{"formula": "BaMnP", "sg": "P4/nmm", "xc": "DFT-HSE06", "remark": "doubtful: it relaxed to a cell whose proportions differ from the given one's by over 8%", "lowest optical phonon at the zone centre (negative if imaginary) [cm⁻¹]": 58.34}
{"formula": "LuH2Cl", "sg": "R-3m", "case": "on the lattice of LuH2Br", "xc": "optPBE-vdW", "lowest optical phonon at the zone centre (negative if imaginary) [cm⁻¹]": 46.16}
{"formula": "Ga3Ca2", "sg": "Immm", "xc": "DFT-r2SCAN", "volume [Å³ per atom]": 22.9}
{"formula": "NiVZrHf", "sg": "P4mm", "xc": "DFT-PBEsol", "net magnetic moment [μB per atom]": 0.05}
{"formula": "Pb2Cd2S3Te", "sg": "R3m", "xc": "DFT-PBEsol", "remark": "doubtful", "mean electron effective mass [electron masses]": 0.27}
{"formula": "Sc2AsPO6", "sg": "R3m", "xc": "DFT-PBEsol", "hole mass (harmonic mean over directions) [m_e]": 4.300, "shear modulus (Hill average) [GPa]": 27.89, "Young's modulus (Hill average) [GPa]": 75.95, "elastic constant C11 [GPa]": 181.9, "elastic constant C12 [GPa]": 113.9, "elastic constant C13 [GPa]": 60.17}
{"formula": "B2CSe", "sg": "I-42d", "xc": "HLE16", "mean electron effective mass [electron masses]": 0.38}
{"formula": "Ga3AlY4O12", "sg": "P-1", "xc": "DFT-HSE06", "volume [Å³ per atom]": 10.7}
{"formula": "AgLi2PO4", "sg": "I-42m", "xc": "DFT-r2SCAN", "mean lattice thermal conductivity at 300 K [W/(m K)]": 4.276, "lattice thermal conductivity across the c axis at 300 K [W/(m K)]": 4.713, "lattice thermal conductivity along the c axis at 300 K [W/(m K)]": 3.401, "mean lattice thermal conductivity at 300 K with a single isotope of each element [W/(m K)]": 4.311}
{"formula": "Mo3Ti", "sg": "Fm-3m", "xc": "PET-OMAD-S (machine-learned potential)", "longitudinal speed of sound in a polycrystal [km/s]": 5.663, "transverse speed of sound in a polycrystal [km/s]": 2.538, "elastic Debye temperature [K]": 344.1}
{"formula": "MgAgP", "sg": "P4/nmm", "xc": "vdW-DF2", "volume [Å³ per atom]": 19.5}
{"formula": "LaSeCl", "sg": "Pmmn", "xc": "r²SCAN+D3(BJ)", "volume [Å³ per atom]": 29.3}
{"formula": "orthorhombic tungsten phosphide", "xc": "DFT-PBEsol", "electron-phonon coupling constant λ": 0.432, "electrons' mean free path at 300 K [nm]": 4.899, "experiment": "electron–phonon coupling constant = 0.453 (single crystal, by McMillan's formula, McMillan formula)"}
{"formula": "Au2PdLa", "sg": "R3m", "xc": "r²SCAN+D3(BJ)-ATM", "volume [Å³ per atom]": 22.0}
{"formula": "CuSc5S8", "sg": "F-43m", "xc": "DFT-r2SCAN", "remark": "without LO-TO splitting", "highest zone-center phonon frequency [cm⁻¹]": 380}
{"formula": "ZnWTa2", "sg": "P4/mmm", "xc": "optB88-vdW", "theoretical band gap [eV]": 0.00}
{"formula": "SiCl3", "sg": "R-3", "case": "at 8 GPa", "xc": "DFT (LDA)", "volume [Å³ per atom]": 19.4}
{"formula": "Cs3LaY2S6", "sg": "Cm", "xc": "DFT-PBEsol", "remark": "doubtful", "hole mass (harmonic mean over directions) [m_e]": 0.794}
{"formula": "Mg3S2Se", "sg": "Immm", "xc": "DFT-HSE06", "theoretical smallest direct gap [eV]": 3.248}
{"formula": "SnSr3Li4GeN6", "sg": "Cm", "xc": "DFT-PBEsol", "static dielectric constant": 25.1}
{"formula": "PbSr6O8", "sg": "Fm-3m", "xc": "DFT-HSE06", "theoretical band gap [eV]": 2.94}
{"formula": "wolframite-type magnesium molybdate", "sg": "P2/c", "xc": "DFT-r2SCAN", "remark": "doubtful", "hole mass (harmonic mean over directions) [m_e]": 2.896}
{"formula": "Zn2LaSrSi2", "sg": "P-3m1", "xc": "DFT-PBEsol", "lowest optical phonon at the zone centre (negative if imaginary) [cm⁻¹]": 94.55, "resistivity from phonons at 300 K (in the basal plane) [μΩ cm]": 44.18, "resistivity from phonons at 300 K (along c) [μΩ cm]": 334.8, "electron-phonon coupling constant λ": 0.328, "electrons' mean free path at 300 K [nm]": 4.659}
{"formula": "ScRb2Cl5", "sg": "P4/mmm", "case": "on the lattice of Cs2ScCl5", "xc": "N12-SX", "theoretical band gap [eV]": 5.03}
{"formula": "HfMgF6", "sg": "R-3", "xc": "DFT (LDA)", "volume [Å³ per atom]": 15.0}
{"formula": "indium tantalate", "sg": "Cmmm", "xc": "RS-DDH", "theoretical smallest direct gap [eV]": 4.580}
{"formula": "LaScNi4In2", "sg": "P-6m2", "xc": "DFT-HSE06", "theoretical band gap [eV]": 0.00}
{"formula": "MnCa2O2Cl2", "sg": "I4/mmm", "xc": "r²SCAN+rVV10", "density [g/cm³]": 3.396, "mean distance to the nearest neighbour [Å]": 2.344, "lattice constant a [Å]": 4.031, "lattice constant c [Å]": 14.32, "mean distance from the Ca site to its 4 nearest neighbours [Å]": 2.521}
{"formula": "Ga6AlN7", "sg": "I-4m2", "xc": "DFT-PBEsol", "formation energy [eV per atom]": -0.70}
{"formula": "copper(III) fluoride", "sg": "C2/m", "case": "-2.4% biaxial strain in the (001) plane, other dimensions held", "xc": "HSE06+D3(BJ)", "lowest optical phonon at the zone centre (negative if imaginary) [cm⁻¹]": 175.0}
{"formula": "Cs2SrCaCl6", "sg": "Fm-3m", "xc": "TASK", "remark": "doubtful", "hole mass (harmonic mean over directions) [m_e]": 2.263}
{"formula": "CdSiPAs", "sg": "I2_12_12_1", "xc": "DFT-HSE06", "theoretical band gap [eV]": 1.88}